Sr2HfPbO6 [Fm-3m] was studied in SevenNet-l3i5 (machine-learned potential) (remark: without LO-TO splitting), where its highest zone-center phonon frequency equals 792 cm⁻¹.
Within PBE, NbO6Zr2 [P-3m1] (biaxial ε_∥ = -1%, (11-20) plane) is found to have a strain normal to the (11-20) plane of 1.011 %.
Within PET-OMat-S (machine-learned potential), CoFe2Pd [P4/mmm] is found to have a lowest optical phonon at the zone centre (negative if imaginary) of 111.2 cm⁻¹.
Within PBE, N4Ti3Y [Pm-3m] is found to have a lowest optical phonon at the zone centre (negative if imaginary) of 158.5 cm⁻¹.
BiCl9Rb3Sb [P3m1] was studied in PET-MAD-S 1.6 (machine-learned potential) (remark: without LO-TO splitting), where its highest zone-center phonon frequency equals 304 cm⁻¹.
ordered MnS0.5Se0.5 [C2/m] (+1.6% uniaxial strain parallel to [001]) was studied in WC+SOC, where its largest spin moment on one atom equals 4.083 μB.
Within PET-OMat-S (machine-learned potential), Ti2TaWRu4 [P4/mmm] (remark: without LO-TO splitting) is found to have a highest zone-center phonon frequency of 262 cm⁻¹.
Within PBE, A-type Pr2O3 [P-3m1] is found to have a volume of 15 Å³ per atom. Experiment gives Pr2O3 (P321) a volume of 15.40 Å³/atom (diffraction).
Within rSCAN, ordered AlAs0.5P0.5 [P3m1] is found to have a computed smallest direct gap of 2.523 eV.
ordered SnS0.5Se0.5 [R-3m] (lattice parameters set to Pb2SSe values) was studied in PBE (remark: without LO-TO splitting), where its highest zone-center phonon frequency equals 159 cm⁻¹.
Within r²SCAN, SrPbZr2O6 [I-42m] is found to have a formation energy of -3.1 eV per atom.
Cd5S3Se2 [R3m] was studied in PBE, where its computed smallest direct gap equals 0.636 eV.